Ba₂TiSnO₆ (space group Fm3̄m) by AM05 (remark: doubtful) => electron effective mass 0.45 m₀
Y2CrMnO6 (space group P-6m2) by PBEsol => N(E) within ~0.2 eV of E_F 0.251 states/eV per atom, spin polarization near the Fermi level 99.65 %, maximum atom-resolved spin moment 3.545 Bohr magnetons
LiMnO₂ (space group Pmmn) by PET-OMat-S+D3(BJ) (machine-learned potential) => average volume per atom 9.4 Å^3/atom; vs experimental value: volume = 9.23 Å³/atom (diffraction)
Sn₂Ge₃Se₅ (space group C2/m), +2% biaxial strain in the (001) plane by PBEsol => average volume per atom 23.9 Å^3/atom
In2Al2PSb3 (space group Pmm2) by SevenNet-l3i5 (machine-learned potential) => θ_D from the mean sound velocity 221.3 K
Ru5Pt (space group P-6m2) by WC => calculated band-gap energy 0.00 eV
RuCo₂NiSi₄ (space group R3̄m), -3.6% uniaxial strain along [11-20] by PBE => N(E) within ~0.2 eV of E_F 0.399 states/eV per atom, energy relative to the unstrained structure 7.760 meV per atom, uniaxial stress (tension positive) -5.954 GPa
Ni₂OSBr₂ (space group Pmm2) by revTPSS => net magnetic moment μ 0.09 Bohr magnetons per atom